First-principles data

Calculations on Cd2SeTe (P-4m2) with GGA-PBE yield a volume of 33.0 Å3/atom.

Calculations on HgZnSe2 (P3m1) (P3m1 order with 38% unlike pairs) with Stillinger-Weber (force field) yield a volume of 25.3 Å3/atom.

With rVV10, we obtain for PbGeSe₃ (P3m1, no. 156) (biaxially strained by +3% in the (0001) plane) a volume of 26.8 Å3/atom.

With GGA-PBE, we obtain for Y₄CdAs₄S (R3m, no. 160) a volume of 32.6 Å3/atom.

Calculations on Cu₃AgCl₄ (P-43m, no. 215) with GFN1-xTB (tight binding) yield a volume of 22.3 Å3/atom.

In the lab, Ge (Fd-3m) shows a volume of 22.64 Å³/atom (298 K, diffraction). Calculations on simple cubic Ge with r²SCAN yield a volume of 19.2 Å3/atom.

Calculations on MgCdSe2 (R3m) with PET-MAD-S 1.6 (machine-learned potential) yield a volume of 27.5 Å3/atom.

Measurements on unstrained SiO2 (P3121) find a volume of 12.58 Å³/atom (diffraction). With non-SCC DFTB (tight binding), we obtain for SiO₂ (Fddd, no. 70) (biaxially strained by +0.5% in the (001) plane) a volume of 13.1 Å3/atom.